Computed values

Q: What does DFT (r2SCAN) give for Cd3Ca (Pnma)?
A: The magnetization M is 0.00 μ_B/atom.

Q: What does DFT (r2SCAN) give for Pd7Au4Hg (P-1)?
A: The magnetization M is 0.00 μ_B/atom.

Task: estimate the DFT (r2SCAN) result for Rh2Si (Pnma).
Answer: magnetization M 0.00 μ_B/atom

Task: estimate the r2SCAN+rVV10 result for Cd24Hg7MgSe32 (P-43m).
Answer: magnetization M 0.00 μ_B/atom

Q: What does DFT (r2SCAN) give for V2Ti4Ge5 (Ibam)?
A: The magnetization M is 0.00 μ_B/atom.

Task: estimate the r2SCAN+D4 result for GeSb2Se4 (R-3m).
Answer: magnetization M 0.00 μ_B/atom

Task: estimate the DFT (r2SCAN) result for Ga24PdCo11 (I4/mmm).
Answer: magnetization M 0.03 μ_B/atom

Q: What does r2SCAN+rVV10 give for InZnBa (C2/m)?
A: The magnetization M is 0.00 μ_B/atom.

Task: estimate the DFT (r2SCAN) result for ErInB2O6 (R-3) (remark: 4f moments left out).
Answer: magnetization M 0.00 μ_B/atom

Experiment gives BaRuO3 (3C cubic perovskite, Pm-3m) a saturation moment per atom of 0.16 μB.
Q: What does DFT (r2SCAN) give for 9R-barium ruthenate (remark: the magnetic order is undecided)?
A: The magnetization M is 0.13 μ_B/atom.

Task: estimate the DFT (r2SCAN) result for HfZr15O32 (P1).
Answer: magnetization M 0.00 μ_B/atom

Task: estimate the r2SCAN+U result for Ba2Ti13O22 (Cc).
Answer: magnetization M 0.00 μ_B/atom

Q: What does DFT (r2SCAN) give for AlCo3Si5 (C2/c)?
A: The magnetization M is 0.00 μ_B/atom.

Task: estimate the r2SCAN+U result for V4Ga2O9 (C2/c).
Answer: magnetization M 0.00 μ_B/atom

Q: What does DFT (r2SCAN) give for Mo4W3 (I4/mmm)?
A: The magnetization M is 0.00 μ_B/atom.

Q: What does DFT (r2SCAN) give for CoV3Hf2 (R-3m)?
A: The magnetization M is 0.00 μ_B/atom.

Q: What does DFT (r2SCAN) give for Y4PtO16P3 (P1) (remark: the magnetic order is undecided)?
A: The magnetization M is 0.04 μ_B/atom.

Task: estimate the r2SCAN+rVV10 result for CdKAs (P4/nmm).
Answer: magnetization M 0.00 μ_B/atom

Q: What does DFT (r2SCAN) give for ZrCuTlSe3 (Cmcm)?
A: The magnetization M is 0.00 μ_B/atom.

Q: What does r2SCAN+rVV10 give for HfSe (P-6m2)?
A: The magnetization M is 0.00 μ_B/atom.

Q: What does hybrid DFT (HSE06) give for ZnCd2Mg28BaO32 (I4/mmm)?
A: The magnetization M is 0.00 μ_B/atom.

Task: estimate the r2SCANh result for InB15As8P8 (C2).
Answer: magnetization M 0.00 μ_B/atom

Q: What does DFT (r2SCAN) give for Co2CeGe2 (I4/mmm)?
A: The magnetization M is 0.20 μ_B/atom.

Task: estimate the r2SCAN+rVV10 result for BiSn2Ba (Cm).
Answer: magnetization M 0.00 μ_B/atom

Task: estimate the DFT (r2SCAN) result for SmNaO2 (R-3m) (remark: 4f moments left out).
Answer: magnetization M 0.00 μ_B/atom

Task: estimate the r2SCAN+rVV10 result for HgCd4Te5 (R3m).
Answer: magnetization M 0.00 μ_B/atom

Task: estimate the r2SCAN+rVV10 result for Nb3CoSe8 (P2/m).
Answer: magnetization M 0.08 μ_B/atom

Q: What does DFT (r2SCAN) give for zinc-blende aluminum nitride?
A: The magnetization M is 0.00 μ_B/atom.

Q: What does hybrid DFT (HSE06) give for Pt4SeS3 (P-4m2)?
A: The magnetization M is 0.00 μ_B/atom.

Q: What does DFT (r2SCAN) give for Pb2Rh3S2 (R-3m)?
A: The magnetization M is 0.00 μ_B/atom.

Task: estimate the r2SCAN+rVV10 result for IrSb7Te16F48 (P1) (remark: the magnetic order is undecided).
Answer: magnetization M 0.03 μ_B/atom

Task: estimate the r2SCAN+rVV10 result for silver hexafluorophosphate (AgPF6) (Fm-3m).
Answer: magnetization M 0.00 μ_B/atom